Within AM05, orthorhombic BaH2 is found to have a lattice constant a of 6.737 Å, a lattice constant b of 4.128 Å and a lattice constant c of 7.762 Å. In the lab, it shows a = 6.792, b = 4.168, c = 7.858 Å (diffraction, on the paper's own axes).